DFT results

Crystal  Symmetry  Functional  Result  lab value
3R-CuInO<sub>2</sub>  -  r²SCAN0  length of lattice vector a 3.283 Å; length of lattice vector c 17.264 Å  a = 3.292, c = 17.388 Å (diffraction)
enargite-type Cu<sub>3</sub>PS<sub>4</sub>  -  optB88-vdW  length of lattice vector a 7.289 Å; b-axis length 6.357 Å; length of lattice vector c 6.105 Å  a = 7.282, b = 6.339, c = 6.075 Å (diffraction, on the paper's own axes)
CaTi2O4-type MgCr<sub>2</sub>O<sub>4</sub>  -  MS2  length of lattice vector a 2.838 Å; b-axis length 9.474 Å; length of lattice vector c 9.672 Å  a = 2.851, b = 9.489, c = 9.679 Å (powder, X-ray diffraction, on the paper's own axes)
X2-Y<sub>2</sub>SiO<sub>5</sub>  C2/c  r2SCAN meta-GGA  length of lattice vector a 14.434 Å; b-axis length 6.736 Å; length of lattice vector c 10.424 Å; ∠(a, c) 122.21 degrees  a = 14.406, b = 6.728, c = 10.421 Å (diffraction, on the paper's own axes)
As1 Nb2 Rb3 Se11  Cc  revPBE  length of lattice vector a 15.834 Å; b-axis length 14.478 Å; length of lattice vector c 10.596 Å; ∠(a, c) 96.88 degrees  -
PbTaSe<sub>2</sub> (lead tantalum selenide)  P-6m2  AM05  length of lattice vector a 3.426 Å; length of lattice vector c 9.358 Å  a = 3.447, c = 9.353 Å (295 K, powder X-ray diffraction)
A15 Mo3Si  Pm-3n  BLYP  length of lattice vector a 4.973 Å  a = 4.893 Å (polycrystal)
Tl<sub>2</sub>O (thallium oxide)  R-3m  optB88-vdW  length of lattice vector a 3.589 Å; length of lattice vector c 38.545 Å  a = 3.516, c = 37.67 Å (trigonal)
α-quartz GeO<sub>2</sub>  P3<sub>1</sub>21  BEEF-vdW  length of lattice vector a 5.098 Å; length of lattice vector c 5.789 Å  a = 4.986, c = 5.647 Å (hexagonal)
TlCl (thallium chloride)  Pm-3m  r2SCAN meta-GGA  length of lattice vector a 3.838 Å  a = 3.83 Å (CsCl type, 298 K)
ferroelectric SrBi<sub>2</sub>Nb<sub>2</sub>O<sub>9</sub>  -  LAK  length of lattice vector a 25.197 Å; b-axis length 5.637 Å; length of lattice vector c 5.694 Å  a = 25, b = 5.506, c = 5.506 Å (diffraction, on the paper's own axes)
Ba<sub>3</sub>Sr<sub>2</sub>Ti<sub>5</sub>O<sub>15</sub> (barium strontium titanium oxide)  C2/m  SCAN  length of lattice vector a 16.762 Å; b-axis length 5.593 Å; length of lattice vector c 6.848 Å; ∠(a, c) 105.80 degrees  -